First-principles data

Boltzmann equation in r2SCAN+U, with Cr's mass set to 114.8 gives monoclinic V3CrRbO8 (Cm) (temperature: 300, mass of: Cr, mass: 114.8) (remark: without scattering by spins) a mean lattice thermal conductivity at 300 K by the Boltzmann equation in r2SCAN+U, with one element's mass changed of 7.51 W/(m K), a lattice thermal conductivity in its best direction at 300 K by the Boltzmann equation in r2SCAN+U, with one element's mass changed of 13.40 W/(m K), a lattice thermal conductivity in its worst direction at 300 K by the Boltzmann equation in r2SCAN+U, with one element's mass changed of 4.41 W/(m K), a ratio of the best direction's lattice thermal conductivity to the worst's at 300 K by the Boltzmann equation in r2SCAN+U, with one element's mass changed of 3.04, a mean lattice thermal conductivity with one isotope of each element at 300 K by the Boltzmann equation in r2SCAN+U, with one element's mass changed of 7.56 W/(m K) and a lattice thermal conductivity along a at 300 K by the Boltzmann equation in r2SCAN+U, with one element's mass changed of 4.41 W/(m K).
r2SCAN meta-GGA predicts that orthorhombic Au3MnMg2Sb3 (Imm2) has a net magnetic moment of 0.00 μB per atom.
r2SCAN+U gives triclinic calcium pyrovanadate (P-1) a volume of 14.8 Å³ per atom.
strained cells' stresses (r2SCAN+rVV10) gives sulvanite-type copper tantalum telluride (temperature: 300, bands: hse06, carriers: holes, doping: 19) a longitudinal modulus, as AMSET was given it of 71 GPa.
r2SCAN+rVV10 predicts that rhombohedral Sn7Au6Si3P12 (R3) has a net magnetic moment of 0.00 μB per atom.
r2SCAN meta-GGA predicts that trigonal CuNi2Sr2 (P-3m1) has a computed band gap of 0.00 eV.
HSE06+D3 predicts that tetragonal Bi2Al4InSb3 (I-4m2) has a formation energy of -0.07 eV per atom.
r2SCAN+rVV10 predicts that rhombohedral germanium(II) sulfide (R-3m) has a volume of 21.3 Å³ per atom. In experiments on GeS (Pnma), the volume is 20.48 Å³/atom (diffraction).
HSE06 hybrid DFT gives orthorhombic ZnSi2O5 (Cccm) a computed least direct gap of 6.27 eV.
r2SCAN+U gives orthorhombic PtNiO2 (Pmna) a largest atomic moment of 1.61 μB, a magnetisation of 0.00 T and a lead of parallel spins over the best other order of -41 meV per magnetic atom.
Ziman's formula (on r2SCAN's electron-phonon coupling, with PBEsol's spin-orbit correction) predicts that CsHf3Bi4Sb (P3m1) has a rise of the phonon-limited resistivity with temperature at 300 K in r2SCAN, with any correction for spin-orbit coupling of 0.341 % per K.
r2SCAN+rVV10 predicts that Na7Ge3Se7 (P-1) has a shear modulus of 10 GPa and a Young's modulus of 28 GPa.
HSE06 hybrid DFT gives rocksalt barium monoxide a computed band gap of 3.32 eV. When BaO (Fm-3m) is measured, the band gap is 3.98 eV (NaCl structure, 2 K, direct, at X).
r2SCAN+rVV10 predicts that monoclinic Bi6SnPbLiNa (P21/m) has a volume of 30.9 Å³ per atom.
r2SCAN+rVV10 gives hexagonal IrNaSe2 (P63/mmc) a volume of 20.6 Å³ per atom.
r2SCAN meta-GGA predicts that ZnGa3Al3 (R3) has a formation energy of 0.09 eV per atom.
r2SCAN+U predicts that monoclinic Ni2Nd3Sb3O14 (C2) has a density of 6.73 g/cm³ and an energy above competing phases of -2 meV/atom.
r2SCAN+rVV10 predicts that rhombohedral TiP2Se6 (R3) has a computed band gap of 1.32 eV.
r2SCAN+rVV10, from the optical spectrum predicts that rhombohedral SnScS2 (R-3m) has a plasma energy of the free electrons of 4.03 eV.
GGA-PBEsol predicts that rhombohedral Ta7Ca6N14 (R-3) has a density of 8.63 g/cm³ and a states at Fermi level of 0.27 per eV per atom.
r2SCAN+U predicts that trigonal UNaF4 (P3) has a shear modulus of 31 GPa and a Young's modulus of 80 GPa.
r2SCAN meta-GGA gives Ag2AlBO4 (I-4) a lattice thermal conductivity in its best direction at 300 K by the Boltzmann equation in r2SCAN of 3.12 W/(m K).
r2SCAN meta-GGA predicts that orthorhombic Ag2Mn (Immm) has a bulk modulus of 99 GPa.
r2SCAN meta-GGA gives NaI (P63/mmc) a density of 3.69 g/cm³, an energy above competing phases of 13 meV/atom and a cohesive energy of 2.64 eV/atom. In experiments on NaI (Fm-3m), the cohesive energy is 121 kcal/mol (heat of vaporization). In experiments on NaI (cubic, Fm-3m), the density is 3.667 g/cm³ (298 K).
r2SCAN meta-GGA gives monoclinic Zn4SiO6 (P21) (remark: without LO-TO splitting) a highest zone-center phonon frequency of 946 cm⁻¹.
r2SCAN meta-GGA gives CrVON (Pmm2) a shear modulus of 130 GPa and a Young's modulus of 326 GPa.
r2SCAN+rVV10 gives orthorhombic BeMg2TeSe2 (Imm2) (temperature: 300) a lattice thermal conductivity along c at 300 K by the Boltzmann equation in r2SCAN of 15.12 W/(m K).
r2SCAN meta-GGA predicts that 9R-BaRuO3 (R-3m) has a bulk modulus of 120 GPa.
r2SCAN meta-GGA gives the (1 0 0) surface plane of monoclinic TiSc2S5 (C2) an ionization potential of 6.19 eV.
r2SCAN, intrinsic part, bands filled at 300 K predicts that δ-niobium mononitride has a spin Hall conductivity in r2SCAN with the spin along its own flow of 0 ħ/e S/cm and a spin Hall conductivity in r2SCAN of -155 ħ/e S/cm.
r2SCAN+U gives LiCr(TeO3)2 (P3) a volume of 13.8 Å³ per atom.
r2SCAN+rVV10 gives tetragonal mercury indium selenide (P-42m) a shear modulus of 16 GPa and a Young's modulus of 43 GPa.